Simulation summary

1. CsNaMg₂Sb₂ [P4mm], Bi replacing Sb (BiSb) (site 2 of 2), 1 in 8: DFT (r2SCAN) calculated widest gap near the Fermi level 1.203 eV, calculated gap between filled and empty levels 1.203 eV
2. MgCdSSe [Cm], neutral native Cd interstitial (Cdᵢ), 36-atom cell: DFT (PBEsol) calculated widest gap near the Fermi level 1.044 eV, calculated gap between filled and empty levels 0.554 eV
3. Cd5HgS4Se2 [P3m1]: HISS calculated widest gap near the Fermi level 1.681 eV, calculated gap between filled and empty levels 1.681 eV
4. WCl3Br [C2/m], I substituting for Cl (2-fold site), 2.78% I: GW (G₀W₀@r²SCAN) calculated widest gap near the Fermi level 1.298 eV, calculated gap between filled and empty levels 1.298 eV
5. gahnite (zinc aluminate), Ag replacing Al (AgAl), 1 in 8: DD-RSH-CAM (remark: doubtful) calculated widest gap near the Fermi level 4.126 eV
6. HfSn4SSe9, P substituting for Se (site 2 of 9) in a sheet, 1 in 18: hybrid DFT (HSE06) calculated widest gap near the Fermi level 0.527 eV, calculated gap between filled and empty levels 0.000 eV
7. Na₂CoSnO₄ [P2/m], Bi replacing Sn (BiSn), 1 in 4: hybrid DFT (HSE06) calculated widest gap near the Fermi level 1.842 eV, calculated gap between filled and empty levels 1.090 eV, net spin moment of the cell 13 μB, largest spin moment on one atom 2.717 μB
8. barium tin oxide [I4/mcm], Cl replacing O (ClO) (site 2 of 2), 1 in 18: hybrid DFT (HSE06) calculated widest gap near the Fermi level 1.786 eV, calculated gap between filled and empty levels 0.000 eV [expt.: undoped BaSnO3 (Pm-3m): band gap = 3.15 eV (powder, diffuse reflectance)]
9. ordered Sc₀.₅Al₀.₅N [P2/m]: LMBJ calculated widest gap near the Fermi level 1.773 eV, calculated gap between filled and empty levels 1.773 eV
10. orthorhombic CaTiO3 [Pnma], Zr substituting for Ti, 1 in 8: DD-r²SCANH calculated widest gap near the Fermi level 4.416 eV, calculated gap between filled and empty levels 4.416 eV [expt.: undoped CaTiO3 (perovskite, Pnma): band gap = 3.56 eV]
11. GaAl5P3As3 [Pm], neutral P-on-As antisite (site 2 of 3), 24-atom cell: PBEsol0 calculated widest gap near the Fermi level 2.737 eV, calculated gap between filled and empty levels 2.737 eV
12. Cd₃S₂Se [R3]: PBE0 calculated widest gap near the Fermi level 2.578 eV, calculated gap between filled and empty levels 2.578 eV